Computed values

Formula	Space group	System	measured	Method	Remark	Result
SrTe₂	Pnma, No. 62	Se substitutional on Te (8-fold site), 12.5% Se doping	-	HLE17	-	calculated largest spacing between adjacent energy levels near the Fermi level 0.490 eV; calculated energy gap between occupied and unoccupied states 0.490 eV
ScHfIrCo	F4̄3m, No. 216	-	-	r2SCAN meta-GGA	-	volume 16.5 A^3/atom
Ba₂Ru₇O₁₈	P1̄, No. 2	-	-	DFT (PBEsol)	doubtful	formation energy per atom -1.41 eV per atom
BaPt₄Si₄(100) slab	I4/m, No. 87	4.2 Å thick	-	r2SCAN meta-GGA	-	⟨dNN⟩ 2.463 Å; slab thickness between the outermost nuclei 2.949 Å; minimum distance between any two atoms 2.336 Å
Ni2SiO4	Fd-3m	Fe substituting for Ni, 1 in 8	-	HSE06 hybrid DFT	-	calculated largest spacing between adjacent energy levels near the Fermi level 3.035 eV; calculated energy gap between occupied and unoccupied states 3.035 eV; total magnetization of the cell 18 μB; largest atomic spin magnetic moment 3.584 μB
CaOBr	C2/m, No. 12	atomically thin sheet, 2 ML	-	r2SCAN+D3(BJ)	-	reciprocal of the direction-averaged inverse hole effective mass 0.867 m_e
FrTlCl₃(110) slab	Fm3̄m, No. 225	11.7 Å thick	-	HSE06 hybrid DFT	-	calculated band-gap energy 1.98 eV
La₅Ga₂(001) slab	C2/c, No. 15	13.0 Å thick	-	DFT (PBEsol)	-	work function Φ 3.15 eV
YNi₄Ga₂Al(112̄0) slab	R3̄m, No. 166	4.0 Å thick	-	HISS	-	work function Φ 4.28 eV
ZrTiZnGa	I4̄m2, No. 119	Li substitutional on Ga, 12.5% Li doping	-	optB88-vdW	-	DOS within ~0.4 eV of EF 0.806 states/eV per atom
Ta₅Nb	R3̄m, No. 166	-	-	r2SCAN meta-GGA	-	volume 18.6 A^3/atom
Na₄In₄As₃P	P1, No. 1	-	-	HSE06 hybrid DFT	-	arithmetic mean of the Voigt and Reuss shear moduli 15.24 GPa; Young's modulus (Voigt–Reuss–Hill average) 39.44 GPa; enthalpy of mixing ΔH_mix from the C2/m end members NaInP and NaInAs 1.141 meV atom⁻¹; Poisson's ratio νH in the Hill approximation 0.294; polycrystalline longitudinal elastic wave velocity vl 3.530 km s⁻¹; speed of sound (shear waves, polycrystal) 1.906 km s⁻¹
Al₇As₄Sb₃	Imm2, No. 44	-	Al7As4Sb3 (alloy, F-43m): band gap 1.64 eV (film, photocurrent spectrum)	SOGGA	-	calculated largest spacing between adjacent energy levels near the Fermi level 0.603 eV; calculated energy gap between occupied and unoccupied states 0.603 eV
MgCo4Ge6	I-42m	(001) surface, 12.9 Å film	-	HSE06 hybrid DFT	-	DOS within ~0.2 eV of EF 0.187 states/eV per atom
TaCuGaAl	Pmmm	neutral Ga-on-Cu antisite, 32-atom cell, from the pure elements	-	PET-OMat-S (machine-learned potential)	-	E_form 0.39 eV
YRhGe	Pnma	-	-	r2SCAN+SOC	-	DOS within ~0.4 eV of EF 0.477 states/eV per atom
Mg₃La₄Co₂	P2/m, No. 10	-	-	PBEsol+DMFT	-	largest long-lived d-shell local moment in the paramagnetic state 0.133 μB; largest instantaneous d-shell magnetic moment 1.416 μB; quasiparticle mass renormalization 1.085
V₅S₄	I4/m, No. 87	Br substitutional on S, 1-in-12 replacement	-	r2SCAN meta-GGA	-	DOS within ~0.4 eV of EF 0.631 states/eV per atom
InAl5As6	Pm	-	-	PET-MAD-S 1.6 (machine-learned potential)	-	arithmetic mean of the Voigt and Reuss shear moduli 36.74 GPa; Young's modulus (Voigt–Reuss–Hill average) 92.84 GPa; maximum phonon frequency at Γ (simulation cell) 377.4 1/cm; Poisson's ratio νH in the Hill approximation 0.264; Vickers hardness HV from an empirical formula 5.548 GPa; polycrystalline longitudinal elastic wave velocity vl 5.300 km s⁻¹
SrBeSbH	P3m1, No. 156	neutral native Be interstitial, supercell of 72 atoms	-	r2SCAN+D4	doubtful: the moment doesn't fit the electron count, so bands are partly filled on this k-mesh	total magnetization of the cell 0.998 μB; largest atomic spin magnetic moment 0.198 μB
MnB₂SnO₆	R3̄, No. 148	neutral Sn-on-Mn antisite, supercell of 40 atoms	-	r2SCAN meta-GGA	-	total magnetization of the cell 15 μB; largest atomic spin magnetic moment 4.451 μB
ZrNb₃C₃(112̄0) slab	R3m, No. 160	6.3 Å thick	-	HISS	doubtful: it includes the strain energy of another functional's geometry	surface formation energy 3.19 J/m²
CdSe (cadmium selenide)	Pmmn, No. 59	-	CdSe (phase not stated): band gap 1.74 eV (bulk material)	GW (G0W0 from HSE06)	-	calculated largest spacing between adjacent energy levels near the Fermi level 1.728 eV; calculated energy gap between occupied and unoccupied states 1.728 eV
Mg₃CdSn₂O₈	C2/m, No. 12	Al substitutional on Sn, 1-in-4 replacement	-	r2SCAN+D3(BJ)	doubtful: it includes the strain energy of another functional's geometry	substitution energy -1.61 eV